PBEsol run on ordered Zr0.5Hf0.5O2 in #119, (100) surface, 4.0-Å-thick slab finished: conduction band minimum below the vacuum level = 2.9 eV
LDA run on Ge3N4, slab cut parallel to the (0001) plane, approx. thickness 8 Å, P instead of the outermost N finished: conduction band minimum below the vacuum level = 5.1 eV
PBEsol run on CuPt-ordered InAs0.5Sb0.5 in #160, (11-20) surface, 8.9-Å-thick slab finished: conduction band minimum below the vacuum level = 4.0 eV
r2SCAN run on rocksalt MgS in #225, (001) surface, 10.4-Å-thick slab finished: conduction band minimum below the vacuum level = 2.2 eV
PBEsol run on LaSi2TaO8 in #119, (100) surface, 6.9-Å-thick slab finished: conduction band minimum below the vacuum level = 4.1 eV
vdW-DF-cx run on ZnBe3S2Te2 in #160, (11-20) surface, 5.8-Å-thick slab finished: conduction band minimum below the vacuum level = 4.2 eV
HSE06@PBE run on wurtzite GeC in P63mc, (10-10) surface, 11.3 Å film, hydrogen-capped finished: conduction band minimum below the vacuum level = 1.4 eV
HSEsol run on ordered HfPtSe0.5S1.5Te2, 2D form (remark: doubtful: the step to a band edge, which was taken from another method's bands, may not hold here) finished: conduction band minimum below the vacuum level = 4.5 eV
LDA run on ScAlN2 in P4/mmm, (110) surface, 6.5 Å film finished: conduction band minimum below the vacuum level = 2.5 eV
PBEsol run on Al4GeO8 in C2/m, (001) surface, 15.1 Å film finished: conduction band minimum below the vacuum level = 4.6 eV
revPBE+D3(BJ) run on ordered SnTe0.25S0.75Se in #156, 2D form, 2-layer (remark: doubtful) finished: conduction band minimum below the vacuum level = 5.2 eV
r²SCAN+D3(BJ) run on LiOH in #129, 2D form, 1 ML finished: conduction band minimum below the vacuum level = 0.7 eV
PBEsol run on moganite (SiO2), (001) surface, 13.7-Å-thick slab finished: conduction band minimum below the vacuum level = 4.8 eV; vs expt.: SiO2 (phase not stated): electron affinity 0.9 eV
PBE+D3(BJ) run on GaAl2B3N3P3 in #157, (10-10) surface, 14.3-Å-thick slab finished: conduction band minimum below the vacuum level = 3.6 eV
rVV10 run on ordered GeS0.5Se0.5 in #11, 2D form, 4-layer finished: conduction band minimum below the vacuum level = 3.8 eV
LDA run on α-PtO2 in #164, 2D form, 2-layer finished: conduction band minimum below the vacuum level = 5.6 eV
LDA run on TlSbPBr in #160, (11-20) surface, 4.0-Å-thick slab finished: conduction band minimum below the vacuum level = 3.9 eV
HSE03 run on zincblende GaSb in #216, (110) surface, 8.8-Å-thick slab finished: conduction band minimum below the vacuum level = 3.8 eV; vs expt.: electron affinity 4.06 eV (single crystal, (110) face, photoelectric threshold minus gap)
PBE run on reidite (ZrSiO4), (001) surface, 5.2-Å-thick slab finished: conduction band minimum below the vacuum level = 3.1 eV
PBEsol run on Bi3SbS2Te4 in #8, (010) surface, 8.5-Å-thick slab finished: conduction band minimum below the vacuum level = 4.2 eV
PBEsol run on ordered Ge0.5Si0.5O2 in #65, (010) surface, 12.3-Å-thick slab finished: conduction band minimum below the vacuum level = 5.5 eV
TPSS run on ordered Ga0.4Al0.6P0.4As0.6 in #44, (100) surface, 4.0-Å-thick slab finished: conduction band minimum below the vacuum level = 3.6 eV
BLYP run on ordered Mg0.2Cd0.2Zn0.6Se in #44, (100) surface, 6.1-Å-thick slab finished: conduction band minimum below the vacuum level = 3.4 eV
PBEsol run on α-AlLiO2 in #166, (11-20) surface, 5.6-Å-thick slab finished: conduction band minimum below the vacuum level = 2.5 eV
HSE06@PBE run on alpha-MoO3, 2D form, 1 ML finished: conduction band minimum below the vacuum level = 6.3 eV; vs expt.: MoO3 (Pnma): electron affinity 6.4 eV
LDA run on CdI2-type HfS2, 2D form, 2-layer finished: conduction band minimum below the vacuum level = 5.5 eV
LDA run on ordered In0.5Ga0.5Te0.75Se0.25, 2D form (remark: doubtful) finished: conduction band minimum below the vacuum level = 4.1 eV
PBEsol run on ordered Mg0.5Zn0.5Se in #160, (11-20) surface, 8.2-Å-thick slab finished: conduction band minimum below the vacuum level = 3.7 eV
revTPSS run on zincblende BN, (110) surface, 7.7-Å-thick slab finished: conduction band minimum below the vacuum level = 4.1 eV; vs expt.: BN (cubic, F-43m): electron affinity -0.3 eV
PBE run on Mg2PBr in #160, (11-20) surface, 12.7-Å-thick slab finished: conduction band minimum below the vacuum level = 4.1 eV
HSE06 run on zincblende AlSb, (110) surface, 4.4-Å-thick slab finished: conduction band minimum below the vacuum level = 3.6 eV; vs expt.: electron affinity 3.6 eV ((110) face, photoelectric threshold minus the band gap)
WC run on Al2GaP3 in #44, (100) surface, 5.8-Å-thick slab finished: conduction band minimum below the vacuum level = 5.2 eV